Cs2B4C5N3 (0001) surface in R-3m
functional: r²SCAN+rVV10
E_vac − EF: 2.42 eV

epsilon-bismuth trioxide in Pccn
functional: r2SCAN
shear modulus of elasticity: 25 GPa
elastic modulus (E): 58 GPa
lab value: Bi2O3 (β (tetragonal)): Young's modulus 90 GPa (490 nm film on fused quartz, (021) oriented, nanoindentation)

SrBi2O4 in C2/m
functional: r²SCAN+rVV10, for its lowest face
E_surf: 0.18 J m⁻²
ionization potential of the surface: 4.82 eV

Ag5CuV2O8 in P1, (12-1) surface
functional: r2SCAN
surface energy γ: 0.43 J m⁻²

Li6Co7 in P6/m
functional: r2SCAN
max. atomic moment: 1.98 μ_B
saturation magnetisation μ_0M_s: 0.88 T
magnitude of the spin polarisation of the Fermi-level density of states: 39 %
energy by which FM order is favored over the best competing order: 10 meV per magnetic atom

Cs2HfTe3 in Cmcm
functional: r²SCAN+rVV10
magnetic moment per atom: 0.00 μB/atom

RbSn30MoSe32 in P1
functional: r²SCAN+rVV10
density: 5.98 g/cm3
E_hull (compound itself excluded from the hull): 34 meV/atom
atomisation energy per atom: 3.56 eV/atom

Fe2GeO5 in Pnma
functional: PBEsol
K0: 125 GPa

NiWN2 in P6_3/mmc
functional: r2SCAN
K0: 296 GPa

Pt4In3Ga in Pmm2
functional: LDA
atomic volume: 18.7 A^3/atom

1T-titanium ditelluride in P-3m1
functional: r²SCAN+D4
atomic volume: 27.7 A^3/atom
lab value: volume 26.76 Å³/atom (diffraction)

BaAl2C2 in P-3m1
functional: r2SCAN
density: 4.68 g/cm3
E_hull (compound itself excluded from the hull): 141 meV/atom
atomisation energy per atom: 4.97 eV/atom

LaInTeO6 in P-31c
functional: r2SCAN
magnetic moment per atom: 0.00 μB/atom

Cs4SnSe4 (211) surface in P-43n
functional: r²SCAN+rVV10
remark: perhaps lowered by a distortion
surface energy γ: 0.37 J m⁻²

La2LuGa4AlO12 in I41/acd, start: r²SCAN
functional: G0W0@r²SCAN
smallest direct quasiparticle gap from G0W0 on top of r2SCAN: 5.90 eV
Eg,dir − Eg (G0W0 on r2SCAN): 0.04 eV

CuZr2N2S2 in P2/m
functional: PBEsol
formation enthalpy: -1.28 eV/atom